According to TPSS, Na3Y3Se5S (Cm) (remark: doubtful: it includes the strain energy of another functional's geometry) has a mixing enthalpy with respect to R-3m NaYS2 and R-3m NaYSe2 of 3.025 meV/atom.
According to r2SCAN meta-GGA, TiFe (Pm-3m) has a volume per atom of 13 Å^3/atom. In experiments on it, the volume is 13.18 Å³/atom (diffraction).
At the DFT (PBE) level, antiferrodistortive O3SrTi(100) surface (11.1 Å film) shows a surface energy per unit area of 0.9 J/m^2.
At the LAK level, the (10-10) surface of h-MgO (P63/mmc) (18.1 Å film) (remark: doubtful: it includes the strain energy of another functional's geometry) shows a surface energy per unit area of 1.3 J/m^2. Experimentally, MgO (Fm-3m) has a mean surface energy of 1.15 J/m² (surface enthalpy, heat of solution).